First-principles data

cuprite (cuprous oxide) by r2SCAN → lowest optical phonon frequency at Γ (imaginary shown as negative) 72.06 cm^-1
Al2In3N3As2 (space group R3m), at 1.5 gigapascals by PET-OMat-S (machine-learned potential) → lowest optical phonon frequency at Γ (imaginary shown as negative) 28.97 cm^-1
Au4Ag2ZnCd intermetallic (space group I4/mmm), uniaxial strain ∥ [110]: +3%, transverse dimensions constant by SCAN+rVV10 → density of states N(E) averaged over approximately EF ± 0.2 eV 0.280 states/eV per atom
barium titanium nitride (BaTiN2) (space group P4/nmm) by r2SCAN+rVV10 → calculated smallest direct gap 1.182 eV
Be6Te5O (space group P31m) by r2SCAN → polycrystalline P-wave velocity 5.154 km s⁻¹, transverse wave speed cT in a polycrystalline solid 3.077 km s⁻¹, Debye temperature derived from elastic moduli 378.2 K
Li2SrSe2 (space group P-3m1) by PET-OMat-S (machine-learned potential) (remark: without LO-TO splitting) → maximum zone-center phonon frequency (no LO-TO splitting) 344 cm^-1
BiGa2Rh4Nb4Sb (space group I-4) by MACE-MPA-0 (machine-learned potential) → modulus of rigidity (Hill average) 62.69 GPa, aggregate Young's modulus Y (VRH) 166.4 GPa, elastic tensor component C11 227.8 GPa, elastic tensor component C12 124.9 GPa, elastic tensor component C13 124.2 GPa, elastic tensor component C33 241.3 GPa
Rh3Ag2Sb (space group P-3m1), -1.2% biaxial strain in the (0001) plane by r2SCAN+SOC → volume per atom 15.6 Å³/atom
Mg3Cd3Se2Te4 (space group P3m1), +1% biaxial strain in the (0001) plane by GW (G0W0@r2SCAN) → calculated E_gap 2.08 eV
HfPt2Ga (space group P63/mmc), +1.5% biaxial strain in the (11-20) plane by PET-OMAD-S (machine-learned potential) → total energy per atom referenced to zero strain 5.811 meV atom⁻¹, average of the two in-plane principal stresses (tension taken as positive) 3.613 GPa
Hf2S4Br3Cl (space group P1) by LDA → me* 2.18 mₑ
MoTeS4 (space group P2/m), +3% biaxial strain in the (100) plane by PBEsol+SOC → density of states N(E) averaged over approximately EF ± 0.2 eV 0.350 states/eV per atom, maximum local spin moment 1.662 Bohr magnetons, magnitude of the largest atomic orbital magnetic moment 0.054 Bohr magnetons
GeC2Si5 (space group I-4) by HSE06 → calculated E_gap 1.21 eV
Pb2Ba2As2O (space group I4/mmm) by r2SCAN → ρ_calc 6.917 g/cm^3, mean nearest-neighbour (NN) spacing 2.793 angstrom, cell length a 4.953 angstrom, cell parameter along the c axis 16.73 angstrom, average nearest-neighbor distance at the 2-coordinate Pb site 2.476 angstrom
ScCsGeBr3Cl3 (space group P1) by PBEsol → lowest optical phonon frequency at Γ (imaginary shown as negative) 23.90 cm^-1, orientationally averaged electronic relative permittivity εr,∞ 3.467, n_avg (long-wavelength limit, mean over directions) 1.862
stannite SnCdAg2Se4 by HSE06 → formation energy from the elements -0.45 eV per atom; vs experimental value: SnCdAg2Se4 (orthorhombic, Cmc21): formation enthalpy -0.3897 eV/atom (298 K, EMF)
potassium rhodium selenide (KRhSe2) (space group P-3m1) by r2SCAN (remark: without LO-TO splitting) → maximum zone-center phonon frequency (no LO-TO splitting) 230 cm^-1
CaMnTe2O8 (space group C2/m) by HSE06 (remark: doubtful: the cells may differ in a second way, such as a distortion that only some of them made, so their differences needn't come from the stated change; without LO-TO splitting) → maximum zone-center phonon frequency (no LO-TO splitting) 846 cm^-1
Zn2Li2RbCsO4 (space group C222), under uniaxial strain of -1% in the [001] direction by r2SCAN → cell length a 5.000 angstrom, b-axis length 11.78 angstrom, cell parameter along the c axis 4.940 angstrom, ρ_calc 4.876 g/cm^3, mean nearest-neighbour (NN) spacing 2.227 angstrom, distance from cesium to the closest atom in its first coordination shell 3.188 angstrom
tetra-auricupride (CuAu), under uniaxial strain of +1% in the [110] direction by HSE06 → volume per atom 14.8 Å³/atom; vs experimental value: unstrained CuAu (P4/mmm): volume 14.39 Å³/atom (diffraction)
alpha-germanium telluride, uniaxial strain ∥ [11-20]: +3%, transverse dimensions constant by TPSSh → calculated E_gap 0.73 eV; vs experimental value: unstrained GeTe (distorted rock salt, R3m): band gap 0.6 eV
SiSn (space group Fmmm), +1.6% biaxial strain parallel to (010) by r2SCAN → cell length a 4.228 angstrom, b-axis length 9.827 angstrom, cell parameter along the c axis 11.17 angstrom, ρ_calc 4.202 g/cm^3, mean nearest-neighbour (NN) spacing 2.540 angstrom, distance from silicon to the closest atom in its first coordination shell 2.443 angstrom
TiRb2Br4I2 (space group C2/m) by PBEsol → volume per atom 34.3 Å³/atom
YScInGaN4 (space group Pm) by r2SCAN → ρ_calc 5.237 g/cm^3, mean nearest-neighbour (NN) spacing 2.056 angstrom, cell length a 5.968 angstrom, b-axis length 3.488 angstrom, cell parameter along the c axis 6.003 angstrom, interaxial angle β in the conventional cell 108.2 deg
Ca2RhAl3 intermetallic (space group R-3m) by r2SCAN → density of states N(E) averaged over approximately EF ± 0.2 eV 0.463 states/eV per atom, direction-averaged ωp 4.484 eV, basal-plane Drude plasma energy ħω_p 4.458 eV, c-axis Drude plasma frequency 4.537 eV, ρ0λ averaged over transport directions 15.38 10⁻¹⁶ Ω m², resistivity–mean free path product in the basal plane 15.10 10⁻¹⁶ Ω m²
AlIn3NAs3 (space group Pmm2), at 2 gigapascals by r2SCAN → density of states N(E) averaged over approximately EF ± 0.2 eV 0.020 states/eV per atom
sodium calcium antimonide (NaCaSb) (space group F-43m), at the lattice parameters of NaCaAs by MS0 → calculated smallest direct gap 2.181 eV
molybdenum iridium silicide (MoIr2Si2) (space group P-3m1) by r2SCAN+rVV10 → volume per atom 14.7 Å³/atom
Mg3Hg3Se5Te (space group P3m1) by HSE06 → volume per atom 29.0 Å³/atom
magnesium indium nitride (Mg3InN) (space group Pm-3m) by HSE06 → volume per atom 16.6 Å³/atom
TiAg intermetallic (space group Pmma), -1.2% biaxial strain parallel to (010) by LDA+SOC → density of states N(E) averaged over approximately EF ± 0.2 eV 1.367 states/eV per atom, maximum local spin moment 0.513 Bohr magnetons, magnitude of the largest atomic orbital magnetic moment 0.005 Bohr magnetons
cesium magnesium bromide (Cs2MgBr4) (space group I4/mmm) by PBEsol → me* 0.36 mₑ